r²SCAN predicts that TaMo2N3 (space group P-3m1) (at 3 GPa) has a lattice constant a of 3.112 Å, a length of lattice vector c of 7.357 Å, a calculated density of 11.16 g/cm3, a mean NN distance of 2.164 Å, a minimum distance from N to its nearest neighbors of 2.145 Å and a maximum first-shell bond length around nitrogen of 2.214 Å. PBEsol predicts that ordered Zr0.5Ti0.5O2 (space group #65) (ε_biax = +0.5% in the (001) plane) has a mean atomic volume of 12 Å^3/atom. PW91 predicts that wurtzite GaAs (ε_[0001] = +0.75%, uniaxial) (remark: without LO-TO splitting) has a top zone-centre optical mode of 253 cm^-1. Experimentally, GaAs (P63mc) has a highest zone-centre phonon of 267 cm⁻¹ (nanostructure, Raman scattering at room temperature). rev-vdW-DF2 predicts that Mo3Se4Te2 (space group #164) has a mean atomic volume of 22 Å^3/atom. GW (G0W0@PBE) predicts that Nowotny–Juza ZnLiP has a calculated band gap of 1.8 eV. As measured, it has a band gap of 2.04 eV (half-Heusler). PBEsol predicts that ordered Ge0.25Si0.75 (space group #8) (ε_[100] = -0.75%, uniaxial) has a maximum first-shell bond length around silicon of 2.407 Å and a ⟨ε⊥⟩ of 0.159 %. r²SCAN gives VTa3O10 (space group #6) (ε_[100] = +1%, uniaxial) a calculated smallest direct gap of 1.886 eV. PBEsol0 predicts that Tl2SnCl6 (space group Fm-3m) has a calculated smallest direct gap of 4.406 eV. PBE gives InSc6YN8 (space group #12) (at 12 GPa) a mean atomic volume of 11 Å^3/atom. PBE predicts that Au4Ag2Pd3Sb3 (space group P3m1) has a mean atomic volume of 23 Å^3/atom. PBEsol gives TiSiC2 (space group #186) an electron effective mass of 0.65 mₑ. bond-order (force field) gives ordered CdSe0.75Te0.25 (space group #156) (ε_[0001] = +3%, uniaxial) a mean atomic volume of 29 Å^3/atom.